At the PET-OMat-S (machine-learned potential) level, GaCdAsSe (R3m) shows a shear modulus (VRH average) of 24.59 GPa, a polycrystalline Young's modulus (Hill) of 63.27 GPa, a VRH Poisson's ratio of 0.287, a polycrystalline P-wave velocity of 3.962 km s⁻¹, a v_t (polycrystal) of 2.166 km s⁻¹ and a Debye temperature from elastic wave velocities of 240.8 K.

At the r2SCAN level, In2Te (C2/m) shows an electronic density of states near the Fermi level (within about 0.2 eV) of 0.206 states/eV per atom.

According to r2SCAN+rVV10, As substituting for S (site 4 of 5) in Mo2Re2S5Te3 (Pm) (1 in 10) has an electronic density of states near the Fermi level (within about 0.4 eV) of 0.378 states/eV per atom.

According to AM05, substitutional La on the Ba site in double perovskite TaLuBa2O6 (1 in 8) (remark: doubtful: it includes the strain energy of another functional's geometry) has a ΔE_sub of 0.99 eV.

According to r2SCAN-L, a (110) film of ScCuSe2 (about 11 Å thick (on the ordered crystal's own axes)) has an E_vac − E_VBM of 5.15 eV.

At the r2SCAN0 level, Al5In2Sb7 (I-4m2) shows a calculated maximum bandgap in the neighbourhood of the Fermi energy of 2.423 eV and a calculated HOMO-LUMO energy gap ΔE_HL of 2.423 eV.

According to SCAN+rVV10, substitutional La on the Hf site (site 1 of 2) in TaHf4Se10 (P-1) (1 in 8) (remark: doubtful: it includes the strain energy of another functional's geometry) has a ΔE_sub of -0.34 eV.

According to optB88-vdW, Li2O (P42/mnm) has an average volume per atom of 9.9 Å³/atom. In the lab, Li2O (Fm-3m) shows a volume of 8.18 Å³/atom (diffraction).

According to GFN1-xTB (tight binding), SnGeSi4 (P3m1) has a shear modulus (VRH average) of 33.61 GPa, a polycrystalline Young's modulus (Hill) of 87.50 GPa, a c11 of 119.4 GPa, a c12 of 51.27 GPa, a c13 of 43.83 GPa and a c33 of 145.9 GPa.

According to HSE06, the PtRh2 (100) surface (I4/mmm) (8.1 Å film) has a calculated bandgap energy of 0.00 eV.

At the HSE12s level, the neutral Si vacancy (site 8 of 9) in Sn4GeSi9 (Cm) (42-atom cell) (remark: doubtful: a label or description may not fit the structure that was computed) shows an electronic density of states near the Fermi level (within about 0.4 eV) of 0.135 states/eV per atom.

According to PBEsol, CaCsSbBr6 (P312) has a lowest zone-center optical phonon frequency (negative if imaginary) of 19.35 cm⁻¹.

According to M11, substitutional Sb on the Bi site in BiCu2LaO2Se2 (P4mm) (1 in 4) has a calculated maximum bandgap in the neighbourhood of the Fermi energy of 5.591 eV and a calculated HOMO-LUMO energy gap ΔE_HL of 5.591 eV.

At the r2SCAN+SOC level, substitutional Pd on the Al site (site 2 of 2) in D022 Al3Ti (1 in 27) shows an electronic density of states near the Fermi level (within about 0.4 eV) of 0.505 states/eV per atom.

At the r2SCAN level, AlZnV4C2 (Amm2) shows an average volume per atom of 11.8 Å³/atom.

At the r2SCAN level, the Ir5TiSc4 (110) surface (P4/mmm) (8.7 Å film) shows an electronic density of states near the Fermi level (within about 0.2 eV) of 0.655 states/eV per atom.

According to optPBE-vdW, substitutional Ga on the Al site in AlCuAg2 (P4mm) (1 in 8) has an electronic density of states near the Fermi level (within about 0.4 eV) of 0.255 states/eV per atom.

According to HSE06, Si has an average volume per atom of 20.1 Å³/atom. When it is measured, the volume is 20.02 Å³/atom (diffraction).

At the r2SCAN level, the β-RbCO2 (010) surface (22.6 Å film) shows a mean distance to the closest neighbouring atom of 1.668 Å, an extent of the slab's atomic coordinates along the surface normal of 20.92 Å and a shortest interatomic contact of 1.222 Å.

At the r2SCAN-L level, substitutional Bi on the Mg site (4-fold site) in Mg2SiO4 (Cmc21) (1 in 20) shows a cell spin magnetic moment of 1 Bohr magnetons and a largest local magnetic moment (spin contribution) of 0.167 Bohr magnetons.

According to HSE06, substitutional vanadium on the Nb site in InCuRhNb (F-43m) (1 in 8) has a calculated maximum bandgap in the neighbourhood of the Fermi energy of 0.272 eV and a calculated HOMO-LUMO energy gap ΔE_HL of 0.272 eV.

At the LDA level, Zn substituting for Mo in MoAl5 (R-3c) (1 in 8) (remark: doubtful: it includes the strain energy of another functional's geometry) shows a ΔE_sub of 2.79 eV.

At the TM level, HfGeSi2O8 (Cmm2) (remark: doubtful: it includes the strain energy of another functional's geometry) shows an E_form of -2.64 eV/atom.

According to HSE06, the Bi2Sr2O2S3 (010) surface (C2/m) (5.9 Å film) has a surface formation energy of 0.86 J/m2.

According to MGGAC, the Al2PtSr (11-20) surface (R-3m) (6.5 Å film) has an electron work function of 3.77 eV.

At the vdW-DF2 level, F substituting for O (site 1 of 2) in CdBi2PbO6 (R3) (1 in 24) shows a cell spin magnetic moment of 1 Bohr magnetons and a largest local magnetic moment (spin contribution) of 0.203 Bohr magnetons.

According to HSE06, a film, in (100) orientation, of CuAgCaSi2 (about 8 Å thick) has a calculated bandgap energy of 0.00 eV.

At the r2SCAN level, the neutral Hf vacancy in Pt4HfScSi2 (Amm2) (32-atom cell) shows an average outward displacement of the defect's nearest neighbors of -0.013 Å and a largest displacement magnitude among host-lattice atoms of 0.309 Å.

According to r2SCAN+SOC, Sn3Ag8 (C2/m) has a calculated bandgap energy of 0.00 eV.

According to r2SCAN+D3(BJ)-ATM, the neutral W self-interstitial in InWBa2O6 (Fm-3m) (30-atom cell) has an electronic density of states near the Fermi level (within about 0.4 eV) of 0.360 states/eV per atom.

At the PBEsol level, the Al (001) surface (P4132) (6.9 Å film) shows an electronic density of states near the Fermi level (within about 0.2 eV) of 0.527 states/eV per atom.

According to r2SCAN+SOC, the (010) surface of Ta11Nb (Cmmm) (20.9 Å film) (remark: doubtful: it includes the strain energy of another functional's geometry) has a surface formation energy of 2.61 J/m2.